{"formula": "Pd₂Co₃", "case": "(001)-oriented film, slab thickness ca. 8 Å, Miller indices {210} in the underlying cubic lattice, Cu substitution at the outermost Pd positions", "xc": "WC", "theoretical band gap [eV]": 0.0}
{"formula": "rhombohedral Sb₂Se₃", "case": "2D sheet, 3L", "observed": "bulk Sb2Se3 (orthorhombic, Pnma): band gap = 1.2 eV", "xc": "hybrid DFT (HSE06)", "theoretical band gap [eV]": 0.3}
{"formula": "monoclinic GeSi₂N₄", "sg": "Cc", "xc": "B3LYP", "theoretical band gap [eV]": 5.4}
{"formula": "tetragonal SnGeO₄", "sg": "P4̄2₁m", "xc": "PBE+D3(BJ)", "theoretical band gap [eV]": 0.7}
{"formula": "rhombohedral Al₃ScO₆", "sg": "R3", "xc": "hybrid DFT (HSE06)", "theoretical band gap [eV]": 7.2}
{"formula": "monoclinic NbInO₄", "sg": "P2/c", "xc": "HSE06@PBE", "theoretical band gap [eV]": 4.9}
{"formula": "trigonal NiPtCo", "sg": "P3m1", "xc": "DFT (r2SCAN)", "theoretical band gap [eV]": 0.0}
{"formula": "tetragonal Al₄Ba", "sg": "I4/mmm", "xc": "DFT-PBE", "theoretical band gap [eV]": 0.0}
{"formula": "GeSi2", "sg": "Imm2", "xc": "HSE06@PBE", "theoretical band gap [eV]": 1.1}
{"formula": "Ruddlesden–Popper TiLaKO₄", "case": "(100) surface, d_slab = 9.5 Å", "observed": "bulk TiLaKO4 (P4/nmm): band gap = 4.09 eV (powder)", "xc": "DFT (r2SCAN)", "theoretical band gap [eV]": 2.9}
{"formula": "orthorhombic SnSi₅", "sg": "Imm2", "case": "(010) surface, 11.9 Å thick hydrogen-passivated film", "xc": "HSE06@PBE", "theoretical band gap [eV]": 1.2}
{"formula": "tetragonal NaC", "sg": "I4₁/acd", "case": "(110) surface, d_slab = 4.8 Å", "xc": "DFT-PBE", "theoretical band gap [eV]": 3.7}
{"formula": "SiO₂", "case": "(0001)-oriented film, ~7 Å thick, outermost O replaced by Se", "xc": "DFT-PBEsol", "theoretical band gap [eV]": 2.3}
{"formula": "SiGe", "sg": "I-4m2", "case": "(100) surface, 3.9 Å film, hydrogen-capped", "observed": "Si0.5Ge0.5 (alloy, amorphous): optical gap = 1.43 eV (film, hydrogenated a-Si,Ge:H, about 50 at.% Ge, magnetron sputtered, Tauc plot)", "xc": "DFT-PBE", "theoretical band gap [eV]": 2.1}
{"formula": "tetragonal Cu₂Pt", "sg": "I4/mmm", "case": "(100) surface, d_slab = 6.9 Å", "xc": "WC", "theoretical band gap [eV]": 0.0}
{"formula": "hexagonal CdMg₃", "sg": "P6₃/mmc", "case": "(0001) surface, d_slab = 5.1 Å", "xc": "RPBE", "theoretical band gap [eV]": 0.0}
{"formula": "Mn2GaAl", "sg": "Pmmm", "xc": "PW91", "theoretical band gap [eV]": 0.0}
{"formula": "hexagonal Hg", "sg": "P6₃/mmc", "case": "(112̄0) surface, d_slab = 11.4 Å", "observed": "bulk Hg (solid, R-3m): band gap = 0 eV (a metal, no gap)", "xc": "r2SCAN+D3(BJ)-ATM", "theoretical band gap [eV]": 0.0}
{"formula": "cubic PtZrSi", "sg": "F4̄3m", "xc": "HSE06@PBE", "theoretical band gap [eV]": 1.6}
{"formula": "rhombohedral BiSbSeTe₂", "sg": "R3m", "case": "2D sheet, 1 ML", "xc": "HSE06@PBE", "theoretical band gap [eV]": 1.1}
{"formula": "monoclinic HgP₄", "sg": "P2₁/c", "case": "(010) surface, d_slab = 15.6 Å", "xc": "DFT-PBEsol", "theoretical band gap [eV]": 0.4}
{"formula": "zinc-blende InP", "sg": "F-43m", "case": "(110) surface, 6.3 Å film", "observed": "bulk InP (F-43m): band gap = 1.35 eV (300 K)", "xc": "RPBE+D3(BJ)", "theoretical band gap [eV]": 0.8}
{"formula": "c-BN", "case": "(110) surface, d_slab = 3.8 Å", "observed": "bulk BN (cubic, F-43m): band gap = 6.4 eV", "xc": "MS2", "theoretical band gap [eV]": 0.9}
{"formula": "rhombohedral W₅Na₃", "sg": "R32", "xc": "DFT-PBE", "theoretical band gap [eV]": 0.0}
{"formula": "hcp Li", "case": "(0001) surface, d_slab = 7.6 Å", "observed": "bulk Li (phase not stated): band gap = 0 eV (a metal, no gap)", "xc": "DFT (LDA)", "theoretical band gap [eV]": 0.0}
{"formula": "PbSnTe2", "sg": "R-3m", "xc": "SCAN", "theoretical band gap [eV]": 0.3}
{"formula": "orthorhombic AlOCl", "sg": "Pmmn", "case": "2D sheet, 2L", "xc": "rev-vdW-DF2", "theoretical band gap [eV]": 5.7}
{"formula": "BiSb3S3Te3", "sg": "Cm", "case": "sheet, 2 layers", "xc": "GLLB-SC", "theoretical band gap [eV]": 0.6}
{"formula": "trigonal Al₃Ga₃As₃Sb₂P", "sg": "P31m", "xc": "PBEsol0", "theoretical band gap [eV]": 2.3}
{"formula": "trigonal Ni₃Co₃PdFe₂", "sg": "P31m", "xc": "optB88-vdW", "theoretical band gap [eV]": 0.0}
{"formula": "monoclinic Sn₂Ge₂SSe₃", "sg": "Pm", "case": "2D sheet, 2L", "xc": "DFT (LDA)", "remark": "doubtful: the gap is so narrow that the bands may be crossed or inverted", "theoretical band gap [eV]": 0.1}
{"formula": "orthorhombic CdSbS₂Cl", "sg": "Pnma", "case": "(001) surface, d_slab = 6.4 Å", "xc": "hybrid DFT (HSE06)", "theoretical band gap [eV]": 2.0}